First-principles data

DFT (r2SCAN) run on Pd2Se3 (R-3c) finished: density of states within about 0.4 eV of the Fermi energy = 0.507 states/eV per atom
DFT (PBEsol) run on Sc3Zr(11-20) surface (P-6m2), 6.5 Å thick film finished: surface energy σ = 1.42 J/m2
DFT (PBEsol) run on Pd2AuSe3 (P-3m1), Sb_{Au} defect, sublattice concentration 1/6 finished: density of states within about 0.4 eV of the Fermi energy = 0.289 states/eV per atom
DFT (r2SCAN) run on TlSe-type In0.5Ga0.5Se finished: unit cell dimension a = 8.230 angstrom, c-axis length = 6.096 angstrom, density = 5.510 g/cm3, average nearest-neighbor distance = 2.573 angstrom, minimum distance between any two atoms = 2.415 angstrom; vs lab value: a = 8.051, c = 6.317 Å (X-ray diffraction)
hybrid DFT (HSE06) run on PdNi4S8(001) surface (F-43m), 14.2 Å thick film finished: work function = 5.69 eV
hybrid DFT (HSE06) run on Lu4B3C4 (P2/m), Va_{C}⁰ defect (site 1 of 2), 44-atom cell, chemical potentials of the pure elements (remark: doubtful: it includes the strain energy of another functional's geometry) finished: formation energy = 1.02 eV
DFT (PBEsol) run on Ca2BN2Cl(001) surface (Pnma), 9.0 Å thick film finished: surface energy σ = 1.70 J/m2
DFT (r2SCAN) run on Ti2Ni3Si4(110) surface (Cmce), 7.0 Å thick film finished: density of states within about 0.2 eV of the Fermi energy = 0.499 states/eV per atom
hybrid DFT (HSE06) run on indium bismuthide(010) surface (Pmmn), 11.3 Å thick film (remark: doubtful) finished: density of states within about 0.2 eV of the Fermi energy = 0.467 states/eV per atom
DFT (r2SCAN) run on Hf5ZrC6 (P-3m1), neutral C vacancy (site 1 of 3), 36-atom cell finished: average outward displacement of the defect's nearest neighbors = 0.106 angstrom, maximum host-atom displacement = 0.108 angstrom
hybrid DFT (HSE06) run on Ca6NiAs2(10-10) surface (P-62m), 6.8 Å thick film finished: work function = 2.65 eV
r2SCAN+D4 run on orthorhombic UB2C(001) surface, 12.2 Å thick film finished: surface energy σ = 3.43 J/m2
EAM (force field) run on Ti2PtAl3 (P63/mmc) (remark: doubtful: it relaxed to a cell whose proportions differ from the given one's by over 8%) finished: volume = 16.6 Å³ per atom
DFT (PBEsol) run on MgCu2SiSe4 (I-42m) (remark: doubtful) finished: one-third of the trace of the high-frequency dielectric tensor = 8.648, orientationally averaged refractive index in the long-wavelength limit = 2.941
DFT (PBEsol) run on NbW4Mo(010) surface (Amm2), 6.3 Å thick film (remark: doubtful: the cells may differ in a second way, such as a distortion that only some of them made, so their differences needn't come from the stated change) finished: surface energy σ = 4.03 J/m2
DFT (PBEsol) run on LaAuZn2 (Cmcm) finished: lowest zone-center optical phonon frequency (negative if imaginary) = 61.07 cm⁻¹
DFT (r2SCAN) run on trirutile Ta2VO6, Pb_{Ta} defect, sublattice concentration 1/8 (remark: not the ground state) finished: unit cell dimension a = 4.772 angstrom, c-axis length = 9.332 angstrom, average bond length at the dopant site (6 nearest neighbors) = 2.340 angstrom, volumetric strain based on volume per atom = 2.006 %
HSEsol run on Ir4Zn5(110) surface (I4/mmm), 16.9 Å thick film (remark: doubtful: it includes the strain energy of another functional's geometry) finished: surface energy σ = 2.70 J/m2
DFT (LDA) run on ScCuOS(101) surface (P4/nmm), 9.9 Å thick film finished: electron affinity χ = 3.53 eV
hybrid DFT (HSE06) run on Rb2ZrCl4Br2 (C2/m), (010) surface, 14.5 Å film finished: E_vac − E_VBM = 7.81 eV
MACE-MPA-0 (machine-learned potential) run on ordered Ga0.375Al0.625As (Cm), Va_{Al}⁰ defect (site 2 of 4), 32-atom cell, chemical potentials of the pure elements finished: formation energy = 3.11 eV
DFT (PBEsol) run on ordered CaS0.8Se0.2(010) surface (C2/m), 4.0 Å thick film finished: calculated lowest direct bandgap = 2.815 eV
DFT (r2SCAN) run on ZnIn5Te8 (C2), neutral Te vacancy (site 4 of 4), 28-atom cell finished: average outward displacement of the defect's nearest neighbors = -0.611 angstrom, maximum host-atom displacement = 0.839 angstrom
r2SCAN+rVV10 run on TlPbBr3(100) surface (Cmcm), 8.7 Å thick film finished: calculated E_g = 3.28 eV
DFT (PBEsol) run on Mn3FeSi4 (R3), Au_{Fe} defect, sublattice concentration 1/4 finished: unit cell dimension a = 6.344 angstrom, c-axis length = 7.772 angstrom, average bond length at the dopant site (13 nearest neighbors) = 2.653 angstrom, volumetric strain based on volume per atom = 2.379 %
r2SCAN+SOC run on V3P (Pm-3n), Cl substituting for P, 1 in 8 finished: density of states within about 0.4 eV of the Fermi energy = 0.545 states/eV per atom
r2SCAN+rVV10 run on CoNi2Al4(0001) surface (R-3m), 12.9 Å thick film finished: density of states within about 0.2 eV of the Fermi energy = 0.162 states/eV per atom
BEEF-vdW run on TaMnNi5Rh (Pmmm) finished: ΔH_f = -0.26 eV/atom
DFT (LDA) run on RhPtSi (F-43m) finished: density of states within about 0.4 eV of the Fermi energy = 0.316 states/eV per atom
DFT (PBEsol) run on Mg2Cd3S3Se2 (R3m), (11-20) surface, 8.3 Å film finished: surface energy σ = 0.43 J/m2
DFT (PBEsol) run on zinc titanium nitride (I-42d), Va_{Ti}⁰ defect, periodic cell with 40 atoms finished: net spin magnetic moment per cell = 4 Bohr magnetons, maximum spin magnetic moment on a single atom = 0.522 Bohr magnetons
r2SCAN+D3(BJ) run on Hf4SnS3Se7 (P3m1) finished: unit cell dimension a = 3.724 angstrom, c-axis length = 30.62 angstrom